Calculated properties

With GGA-PBE, we obtain for Au2SbAsO8 (C2) (remark: doubtful) a cell length c of 7.614 Å.

With r²SCAN, we obtain for Sc4In3YN8 (No. 6) (remark: doubtful) a CBM effective mass of 0.46 m_e.

With rev-vdW-DF2, we obtain for Sb2RhCoO6 (No. 99) an E_f of -1.00 eV per atom.

Calculations on Ba2YNbO6 (Fm-3m) (+0.75% uniaxial strain along [111]) with PET-OMat-S+D3(BJ) (machine-learned potential) yield a strain energy per atom of 0.479 meV/atom and an applied uniaxial stress (σ > 0 for tension) of 1.309 GPa.

Calculations on Fe2Ni (P-3m1) (-2% biaxial strain in the (0001) plane) with GGA-PBE (remark: doubtful: the average over energy may be far from the value at the Fermi level itself, and can even change the other way) yield an average DOS within approximately ±0.2 eV of the Fermi level of 0.966 states/eV per atom and a spin polarization P close to the Fermi level of -39.06 %.

Calculations on RuB2 (Fddd) with GGA-PBE yield an E_f of -0.13 eV per atom.

With MACE-MPA-0 (machine-learned potential), we obtain for B2 LiAg a mean atomic volume of 16.1 Å³/atom. As measured, LiAg (Pm-3m) has a volume of 15.90 Å³/atom (diffraction).

Calculations on ordered Si0.5Ge0.5 (No. 51) with DFT-LDA (remark: without LO-TO splitting) yield a highest optical phonon frequency at Γ of 484 cm^-1. In the lab, Si0.5Ge0.5 (diamond-type random alloy, Fd-3m) shows a highest zone-centre phonon of 490 cm⁻¹ (film, 300 K, Raman scattering).

With PET-OMat-S (machine-learned potential), we obtain for Cr2WMoN4 (P3m1) (remark: without LO-TO splitting) a highest optical phonon frequency at Γ of 621 cm^-1.

Calculations on ScPb2NbO6 (No. 25) (-4.5% equibiaxial strain in (010)) with SevenNet-l3i5 (machine-learned potential) yield a mean atomic volume of 13.6 Å³/atom.

Calculations on ordered Sn0.25Ge0.625Si0.125 (No. 6) (+1.5% uniaxial strain parallel to [100]) with PBE+D3(BJ) yield a strain energy per atom of 1.558 meV/atom and an applied uniaxial stress (σ > 0 for tension) of 1.264 GPa.

Calculations on spinel cadmium gallate (+0.5% equibiaxial strain in (001)) with MACE-MPA-0 (machine-learned potential) yield a mean atomic volume of 11.9 Å³/atom.

With DFT-LDA, we obtain for RuCoAs (No. 129) an average DOS within approximately ±0.2 eV of the Fermi level of 1.392 states/eV per atom, a spin polarization P close to the Fermi level of -5.63 % and a maximum spin magnetic moment on a single atom of 0.360 μB.

With GGA-PBE, we obtain for ordered Al0.5Ga0.5N (No. 123) a computed bandgap of 1.15 eV.

Calculations on Ga3AlP4 (P3m1) with r²SCAN yield a computed bandgap of 1.75 eV.

Calculations on Al2PAs (R3m) with PBE0@PBE yield a computed bandgap of 2.72 eV.

Calculations on anatase titanium dioxide (-2% uniaxial strain parallel to [001]) with GW (G0W0@PBE) yield a computed lowest direct band-gap energy E_dir of 3.985 eV. In experiments on unstrained TiO2 (anatase, I41/amd), the smallest direct gap is 3.98 eV (experiment quoted from earlier work).

With GGA-PBEsol, we obtain for FeB-type hafnium monosilicide a mean atomic volume of 16.8 Å³/atom. In the lab, it shows a volume of 16.97 Å³/atom (diffraction).

With GGA-PBEsol, we obtain for Ce2BiO2 (I4/mmm) (+3% biaxial strain in the (100) plane, other dimensions held) an average nearest-neighbour interatomic distance of 2.561 Å, a shortest O–neighbor distance in the first coordination shell of 2.315 Å and a maximum first-shell O–neighbour separation r_max of 2.357 Å.

With GGA-PBE, we obtain for PtNiCu2 (No. 12) (+1.5% equibiaxial strain in (010)) a maximum first-shell Ni–neighbour separation r_max of 2.671 Å and an out-of-plane strain normal to (010) of -1.111 %.

With MACE-MPA-0 (machine-learned potential), we obtain for YAlO3 (R3) an elastic stiffness c44 of 47.44 GPa.

Calculations on TiWN (No. 8) (-2.25% equibiaxial strain in (001)) with DFT-LDA yield an average DOS within approximately ±0.2 eV of the Fermi level of 0.364 states/eV per atom.

Calculations on TaVSe5 (Pm) (at 6 GPa) with PBE+D3(BJ) yield a mean atomic volume of 20.3 Å³/atom.

With PBE+D3(BJ), we obtain for Sn4GeS5Se5 (No. 156) (-1.5% equibiaxial strain in (0001)) an out-of-plane strain normal to (0001) of 1.522 %.

Calculations on VPtSSe3 (No. 156) (under +3% shear between [1-100] and [0001]) with PBE+D3(BJ) yield a net spin moment of 0.21 Bohr magnetons per atom.

Calculations on Au3PdSn4 (No. 10) (+2% uniaxial strain parallel to [100]) with GGA-PBE yield a mean atomic volume of 23.1 Å³/atom.

With GGA-PBE, we obtain for TiW (No. 221) a mean atomic volume of 16.0 Å³/atom.

Calculations on AgCoO2 (silver cobalt oxide) (No. 123) (at 4 GPa) with SCAN (remark: not the ground state) yield a net spin moment of 0.76 Bohr magnetons per atom.

Calculations on Ga2Al2GeO8 (No. 8) with SevenNet-l3i5 (machine-learned potential) yield a GH of 80.13 GPa, a Hill-averaged Young's modulus of 205.6 GPa, a polycrystalline Poisson's ratio ν (Hill average) of 0.282, a polycrystalline longitudinal sound velocity of 7.517 km s⁻¹, a transverse elastic wave velocity in the polycrystal of 4.139 km s⁻¹ and a Debye temperature derived from elastic moduli of 622.1 K.

Calculations on 14H-silicon carbide ((10-10) in-plane biaxial strain of +1.5%, no out-of-plane cell relaxation) with r²SCAN (remark: doubtful) yield a strain energy per atom of 8.341 meV/atom.

With DFT-LDA, we obtain for Hf4PtZn (C2/m) a calculated density of 14.72 g cm⁻³, an average nearest-neighbour interatomic distance of 2.816 Å, a unit-cell edge length a of 11.22 Å, a unit cell dimension b of 3.209 Å, a cell length c of 6.352 Å and an angle between the a and c axes of the conventional cell of 106.0 degrees.

With GGA-PBEsol, we obtain for AgSb2 (No. 14) a computed bandgap of 0.26 eV.